Computed values

BST 50/50 (BaSrTi₂O₆) (Fm3̄m); PBE; lattice constant a 7.978 Å; crystallographic density Dx 5.449 g/cm³; avg. NN distance rNN 2.160 Å
Sr₂HfZrO₆ (P4/mmm), at 5 gigapascals; WC; effective mass of electrons 0.46 m0
Hf3ZrSe8 (Amm2); PBE (remark: doubtful: it includes the strain energy of another functional's geometry); formation energy from the elements -1.06 eV/atom
TaWS₂Se₂ (P3m1), ε = +2.4% along [11̄00], all other strain components zero; PBE+D3(BJ); strain energy 6.357 meV atom⁻¹; applied uniaxial stress (σ > 0 for tension) 4.471 GPa
TiSnTe₄ (P2/m), using the ZrSnTe₄ cell parameters; LDA; density of electronic states g(E) within roughly 0.2 eV on either side of the Fermi level 0.564 states/eV per atom
Y3GaN4 (Cmmm); HSE06@PBE; calculated direct gap Eg,dir 1.792 eV
cubic sodium tetraselenoantimonate; LDA; formation energy from the elements -0.74 eV/atom
ordered Hf₀.₇₅Ti₀.₂₅O₂ (Amm2), using the Hf₃ZrO₈ cell parameters; HSEsol; calculated direct gap Eg,dir 4.262 eV
wurtzite AlN (P63mc); LDA; volume 10.1 A^3/atom [expt.: volume = 10.43 Å³/atom (diffraction)]
Pt₃NiGe₂Si₂ (Pm), +2.4% (001) biaxial strain; PBEsol; density of electronic states g(E) within roughly 0.2 eV on either side of the Fermi level 0.274 states/eV per atom
Cu₄SnAs (P4mm); MACE-MPA-0 (machine-learned potential); elastic stiffness constant C44 15.92 GPa
ordered Zn₀.₅Hg₀.₅Se (P4̄m2); PET-OMAD-S (machine-learned potential) (remark: without LO-TO splitting); highest phonon wavenumber at q = 0 (without LO–TO splitting) 204 cm⁻¹
ruthenium oxide (RuO₂) (Pa3̄), at 3 gigapascals; PET-OMat-S (machine-learned potential); volume 9.6 A^3/atom [expt.: RuO2 (P42/mnm) at ambient pressure: volume = 10.46 Å³/atom (diffraction)]
LaPdBiSb (P4/nmm); PBE; formation energy from the elements -0.84 eV/atom
TlPbCr2F9 (C2/c); r2SCAN; net magnetization 0.00 μB/atom
PbSiSb₂ (R3m), at 1 gigapascals; LDA (remark: doubtful: the k-mesh, or the interpolation on it, may be too coarse); density of electronic states g(E) within roughly 0.2 eV on either side of the Fermi level 0.356 states/eV per atom